Calculated properties

With PET-OMAD-S (machine-learned potential), we obtain for orthorhombic TaNbAu8 (Cmmm, #65) an E_form of -0.1 eV/atom.
Calculations on tetragonal SrPdRhGe2 (I-4m2, #119) with HSE yield an atomic volume of 19 Å^3/atom.
With PET-MAD-S 1.6 (machine-learned potential), we obtain for tetragonal Ag2CuAl (P4mm, #99) (remark: doubtful: it relaxed to a cell whose proportions differ from the given one's by over 8%) an elastic tensor component C44 of 61.47 GPa, a Poisson's ratio (Voigt–Reuss–Hill average) of 0.348, a polycrystalline longitudinal elastic wave velocity vl of 4.108 km/s, a speed of sound (shear waves, polycrystal) of 1.981 km/s and a ΘD (elastic) of 268.1 K.
With r²SCAN+D3(BJ)-ATM, we obtain for orthorhombic ZrNbWPd (Immm, #71) (+1% strain applied along the [010] axis) an average DOS within approximately ±0.2 eV of the Fermi level of 0.771 states/eV per atom, an E_strained − E_unstrained of 0.798 meV/atom and a uniaxial stress σ (positive in tension) of 1.528 GPa.
Calculations on orthorhombic Tl2O2ClI (Pmm2, #25) ((001) in-plane biaxial strain of +3.6%, no out-of-plane cell relaxation) with rVV10 yield an average DOS within approximately ±0.2 eV of the Fermi level of 0.205 states/eV per atom, an E_strained − E_unstrained of 21.19 meV/atom and an avg. in-plane stress (+ = tension) of 3.577 GPa.
Calculations on orthorhombic Hf2NiSi2 (Immm, #71) with GGA-PBEsol (remark: without LO-TO splitting) yield an ω_max(Γ) of 412 cm^-1.
Calculations on tetragonal TiAuIn2 (P4/mmm, #123) (-1.2% strain applied along the [001] axis) with GGA-PBEsol yield a lowest ω_opt(Γ) (< 0 if imaginary) of 59.18 cm^-1.
Calculations on tetragonal ScZr4TaSi4 (P4/m, #83) with HSE (remark: doubtful: it includes the strain energy of another functional's geometry) yield an E_form of -0.9 eV/atom.
With DFT-LDA, we obtain for orthorhombic PtAl3 (Pmmn, #59) an atomic volume of 15 Å^3/atom.
With GGA-PBEsol, we obtain for SnGe7 (P-4m2) an atomic volume of 24 Å^3/atom.
With PET-OMat-S (machine-learned potential), we obtain for tetragonal Rb2ScCl5 (P4/mmm, #123) an E_form of -2.3 eV/atom.
Calculations on tetragonal KNaMg2As2 (P4mm, #99) with rMGGAC yield an electron effective mass of 0.24 m₀.
Calculations on tetragonal Pb5S2Se3 (I4/mmm, #139) with AM05 (remark: without LO-TO splitting) yield an ω_max(Γ) of 193 cm^-1.
Calculations on ZrIr2Pd (P4/mmm) with r²SCAN+rVV10 yield an average DOS within approximately ±0.2 eV of the Fermi level of 0.613 states/eV per atom and a mean Fermi speed of 5.106 10⁵ m/s.
With GGA-PBEsol, we obtain for TiNb2Ru3 (P4/mmm) an average DOS within approximately ±0.2 eV of the Fermi level of 0.957 states/eV per atom, a VRH shear modulus G of 79.67 GPa, an aggregate Young's modulus Y (VRH) of 216.0 GPa, an elastic tensor component C11 of 366.4 GPa, an elastic tensor component C12 of 182.4 GPa and an elastic tensor component C13 of 201.1 GPa.
With DFT-LDA, we obtain for CdHg4SeTe4 (R3m) (+4.5% biaxial strain in the (11-20) plane) an atomic volume of 34 Å^3/atom.
With r²SCAN, we obtain for BiSeO (I4/mmm) (+2% uniaxial strain along [001]) an atomic volume of 21 Å^3/atom.
With GGA-PBEsol, we obtain for rhombohedral HfGeS2 (R-3m, #166) a ρ0λ averaged over transport directions of 13.45 10⁻¹⁶ Ω m², a basal-plane resistivity scaling figure of merit (ρ0λ) of 11.46 10⁻¹⁶ Ω m², an out-of-plane (c-axis) ρλ product of 20.62 10⁻¹⁶ Ω m² and a Poisson's ratio (Voigt–Reuss–Hill average) of 0.325.
With GW (G0W0@r²SCAN), we obtain for rhombohedral MgCdZnTe3 (R3m, #160) a theoretical Eg (direct) of 2.231 eV.
Calculations on GeBi2Te4 (R-3m) (-1.5% uniaxial strain along [1-100]) with optB86b-vdW yield a theoretical band gap of 0.7 eV. As measured, unstrained GeBi2Te4 (R-3m) has a band gap of 0.18 eV.
With HSE, we obtain for orthorhombic Ba2Ni2SnSbGe4 (Amm2, #38) an average DOS within approximately ±0.2 eV of the Fermi level of 0.298 states/eV per atom.
With rVV10, we obtain for Sn2O3 (R-3) (+1.2% biaxial strain in the (0001) plane) a theoretical band gap of 2.2 eV.
Calculations on cubic LaH2 ((110) in-plane biaxial strain of +3%, no out-of-plane cell relaxation) with HSE yield a theoretical band gap of 0.0 eV. When unstrained LaH2 (Fm-3m) is measured, the band gap is 0 eV (metallic, no gap).
Calculations on orthorhombic PdAg (Fddd, #70) with r²SCAN yield an atomic volume of 16 Å^3/atom.